WMoS4 (P-6m2) was studied in PBE+rVV10L, where its mean atomic volume equals 18.3 Å^3/atom.
B31 manganese monophosphide was studied in PBE, where its density of states N(E) averaged over approximately EF ± 0.2 eV equals 0.525 states/eV per atom, its spin polarisation near the Fermi level equals -49.26 % and its largest single-site spin moment (m_max) equals 1.491 μ_B. When it is measured, the ordered moment is 1.3 μB (for Mn).
cubic NaPbI3 (#221) was studied in r²SCAN, where its formation energy equals -0.96 eV per atom.
trigonal Re2Cr (#164) (+2.4% biaxial strain in the (10-10) plane) was studied in PBE, where its density of states N(E) averaged over approximately EF ± 0.2 eV equals 1.161 states/eV per atom, its E(ε) − E(0) equals 23.53 meV per atom and its mean in-plane stress (negative in compression) equals 10.47 GPa.